hexagonal PuCl3 (plutonium trichloride) (P63/m, no. 176), +3% biaxial strain in the (0001) plane by DFT (PBEsol) (remark: doubtful) -> theoretical energy gap 0.00 eV
trigonal ordered Hg0.5Mg0.5Se (P3m1, no. 156) by HSE06 hybrid DFT -> theoretical energy gap 0.94 eV
trigonal Sr2SCl2 (P-3m1, no. 164) by CAM-B3LYP -> theoretical energy gap 7.79 eV
orthorhombic TiSi2C3 (Pmm2, no. 25), on the lattice of ZrSi2C3 by HSE06 hybrid DFT -> theoretical energy gap 2.06 eV
In3PSb2 (P3m1) by r²SCAN+SOC -> theoretical energy gap 0.00 eV
orthorhombic ordered Si0.5Sn0.5O2 (Cmmm, no. 65) by mTASK -> theoretical energy gap 4.17 eV
NaZnAs (P63mc) by QSGW (remark: doubtful: the step to a band edge, which was taken from another method's bands, may not hold here) -> theoretical energy gap 1.15 eV
RbBrF (I4/mmm) by r2SCAN meta-GGA -> theoretical energy gap 2.56 eV
cubic Sr8RuRh3 (Pm-3m, no. 221) by DFT (PBEsol) -> theoretical energy gap 0.00 eV
Cd2Sn2BiAs3 (C2) by r2SCAN meta-GGA -> theoretical energy gap 0.00 eV
orthorhombic Sc2Se2Te (Immm, no. 71) by HSE12 -> theoretical energy gap 1.73 eV
orthorhombic SnHfSi2O8 (Cmm2, no. 35) by HSE06 hybrid DFT -> theoretical energy gap 4.54 eV
CsInBr2 (R-3m) by HSE06 hybrid DFT -> theoretical energy gap 3.42 eV
monoclinic KTl2InBr4 (P2/m, no. 10), -1.6% biaxial strain in the (100) plane by r2SCAN meta-GGA -> theoretical energy gap 2.03 eV
monoclinic TaAu5 (C2/m, no. 12), +3% biaxial strain in the (001) plane, other dimensions held by LDA (VWN) -> theoretical energy gap 0.00 eV
tetragonal Al4PAs2Sb (P-4m2, no. 115) by HISS -> theoretical energy gap 1.90 eV
K2HfCl2Br4 (C2/m) by HSE06 hybrid DFT -> theoretical energy gap 4.42 eV
trigonal ordered AlP0.25As0.75 (P3m1, no. 156) by r2SCAN meta-GGA -> theoretical energy gap 2.05 eV
hexagonal MoP (molybdenum phosphide) (P63/mmc, no. 194) by HISS -> theoretical energy gap 0.00 eV [observed: MoP (P-6m2): band gap = 0 eV (a metal, no gap)]
tetragonal Sr2Mn2OTe2F2 (I4/mmm, no. 139) by r²SCAN+rVV10 -> theoretical energy gap 1.12 eV
trigonal SrSnV2O8 (P-3m1, no. 164), -3% biaxial strain in the (11-20) plane by HSE06 hybrid DFT -> theoretical energy gap 4.85 eV
cubic TlKHgTe (F-43m, no. 216) by mBJ -> theoretical energy gap 1.83 eV
tetragonal Ta2Te (P4/nmm, no. 129) by HSE06+D3(BJ) -> theoretical energy gap 0.00 eV
chalcopyrite cadmium tin arsenide, +1.6% biaxial strain in the (110) plane, other dimensions held by r2SCAN meta-GGA (remark: doubtful: so small a gap may close between the k-points) -> theoretical energy gap 0.02 eV [observed: unstrained CdSnAs2 (chalcopyrite, I-42d): band gap = 0.26 eV]